Calculated properties

## trigonal Se (#152)
PBE+D3(BJ) results
a: 4.066 Å
unit cell dimension c: 5.131 Å
lab value: a = 4.364, c = 4.959 Å (hexagonal, 299 K, X-ray diffraction)

## GeSiO4 (P321)
r2SCAN results
a: 5.104 Å
unit cell dimension c: 8.888 Å
calculated density: 2.728 g/cm^3
average nearest-neighbor distance: 1.659 Å
mean separation ⟨d⟩ between germanium and its 4 closest neighbors: 1.736 Å

## Al (Fm-3m)
PBE results
a: 4.040 Å
lab value: a = 4.05 Å (99.5% purity)

## FeB-type MnB (Pnma)
PBE results
a: 5.442 Å
lattice parameter b: 2.981 Å
unit cell dimension c: 4.112 Å
calculated density: 6.549 g/cm^3
average nearest-neighbor distance: 1.982 Å
closest atom–atom distance: 1.803 Å
lab value: a = 5.56, b = 2.977, c = 4.145 Å (diffraction, on the paper's own axes), density = 6.45 g/cm³ (orthorhombic)

## orthorhombic P (#64)
PBE+D3(BJ) results
a: 3.324 Å
lattice parameter b: 10.19 Å
unit cell dimension c: 4.161 Å
lab value: a = 3.31 Å (A17, 293 K, on the paper's own axes)

## zinc-blende CdS (F-43m)
r2SCAN results
a: 5.883 Å
calculated density: 4.712 g/cm^3
average nearest-neighbor distance: 2.548 Å
closest atom–atom distance: 2.548 Å
lab value: a = 5.818 Å (β (cubic)), density = 4.82 g/cm³ (cubic)

## CdZnSb4 (F222)
PBE results
a: 4.974 Å
lattice parameter b: 11.96 Å
unit cell dimension c: 12.35 Å
calculated density: 6.010 g/cm^3
average nearest-neighbor distance: 2.802 Å
closest atom–atom distance: 2.771 Å

## TiNbGe2Si2 (C2)
PBEsol results
a: 4.880 Å
lattice parameter b: 8.414 Å
unit cell dimension c: 4.977 Å
β (conventional cell): 119.2 degrees

## rock-salt AlN
PBEsol results
a: 4.045 Å
calculated density: 4.113 g/cm^3
average nearest-neighbor distance: 2.023 Å
closest atom–atom distance: 2.023 Å
lab value: a = 4.04 Å (rocksalt); AlN (point group 6mm, P63mc): density = 3.26 g/cm³

## SnSi3O8 (C2)
PBEsol results
a: 7.218 Å
lattice parameter b: 7.179 Å
unit cell dimension c: 7.235 Å

## trigonal InSc₂N₃ (#164), Mg_{In}, 1 out of 8
r2SCAN results
a: 3.226 Å
unit cell dimension c: 15.59 Å
average distance from the dopant site to its 6 nearest neighbors: 2.297 Å
ΔV_atom/V_atom: -0.683 %

## trigonal GaIn₂SeS₃ (#156), Cd_{In} (6-fold site), 1 out of 8
r²SCAN+D3(BJ) results
a: 3.946 Å
unit cell dimension c: 12.69 Å
average distance from the dopant site to its 6 nearest neighbors: 2.702 Å
ΔV_atom/V_atom: -0.853 %